SrCaPt2Cd [Imm2] by SCAN+rVV10 => volume per atom 23 A^3/atom
In4Al2NSbAs4 [Pm], +1.5% uniaxial strain along [100] by r2SCAN => volume per atom 25 A^3/atom
Er2O2S [#164] by PBEsol => volume per atom 16 A^3/atom
calcium vanadium oxide Ca2VO4 [#227] by PBEsol => volume per atom 13 A^3/atom
Ga3BP4 [P-4m2] by r2SCAN0 => volume per atom 18 A^3/atom
scandium gold sulfide ScAuS2 [#160] by vdW-DF3-opt1 => volume per atom 20 A^3/atom
Ga2AlBAs4 [#160] by r2SCAN0+SOC => volume per atom 20 A^3/atom
Ti5MoCo4 intermetallic [#123], (110) biaxial strain, ε = +0.75% by r2SCAN => volume per atom 14 A^3/atom
Ca2Nb2O7 [C2/m] by PBEsol => volume per atom 16 A^3/atom [experimental value: Ca2Nb2O7 (Pna21): volume = 12.73 Å³/atom (293 K, diffraction)]
Ge5SSe2Te2 [#160] by LDA => volume per atom 23 A^3/atom
calcium tungsten oxide Ca3WO6 [#12] by LDA => volume per atom 13 A^3/atom [experimental value: Ca3WO6 (P21/c): volume = 12.91 Å³/atom (diffraction)]
aluminum nitride AlN, -1% uniaxial deformation along [0001] by MEAM (force field) => volume per atom 10 A^3/atom [experimental value: unstrained AlN (P63mc): volume = 10.43 Å³/atom (diffraction)]
KBC [#187] by mBEEF => volume per atom 12 A^3/atom
Cu2CdGeS2Te2 [Fmm2] by HSE06 => volume per atom 24 A^3/atom
Zr3AuZn2 intermetallic [#123] by PBEsol => volume per atom 18 A^3/atom
Ag2PbBr4 [C2/m], +1.5% biaxial strain in the (010) plane by PBEsol => volume per atom 32 A^3/atom
Rb2ZrClI3Br2 [Cm] by r2SCAN => volume per atom 39 A^3/atom
ordered Ge0.5Si0.5C [#187], +1% uniaxial deformation along [11-20] by rev-vdW-DF2 => volume per atom 15 A^3/atom
calcium oxide CaO3 [#41] by r2SCAN => volume per atom 12 A^3/atom
cesium barium antimonide CsBaSb [#129] by PET-OMat-S+D3(BJ) (machine-learned potential) => volume per atom 53 A^3/atom
ordered Si0.1Ge0.9 [#119] by GFN1-xTB (tight binding) => volume per atom 24 A^3/atom
KAgGeCl6 [#216] by r2SCAN+rVV10 => volume per atom 23 A^3/atom
mercury zinc telluride Hg3Zn4Te7 [#119] by PBEsol+D3 => volume per atom 30 A^3/atom
silver bromide AgBr [#136] by GFN1-xTB (tight binding) => volume per atom 33 A^3/atom [experimental value: AgBr (Fm-3m): volume = 24.04 Å³/atom (diffraction)]
NaLi5Cl3Br3 [#1] by PBEsol => volume per atom 24 A^3/atom
strontium indium phosphide SrIn2P2 [#166] by PET-OMAD-S (machine-learned potential) => volume per atom 26 A^3/atom [experimental value: SrIn2P2 (P63/mmc): volume = 25.86 Å³/atom (90 K, diffraction)]
Nb2Al intermetallic [#194] by vdW-DF-cx => volume per atom 17 A^3/atom
magnesium hafnium nitride MgHf3N4 [#221] by PBEsol => volume per atom 11 A^3/atom
strontium nickel copper antimonide Sr2NiCuSb2 [#187], (0001) biaxial strain, ε = +1.2% by HSE06 => volume per atom 26 A^3/atom
ordered Ta0.5Nb0.5 [#227] by rev-vdW-DF2 => volume per atom 18 A^3/atom
HfO2 [C2/m] by r2SCAN => volume per atom 14 A^3/atom [experimental value: HfO2 (P21/c): volume = 11.53 Å³/atom (diffraction)]
cotunnite-type SrH2 by PET-OMAD-S (machine-learned potential) => volume per atom 14 A^3/atom [experimental value: volume = 14.93 Å³/atom (293 K, diffraction)]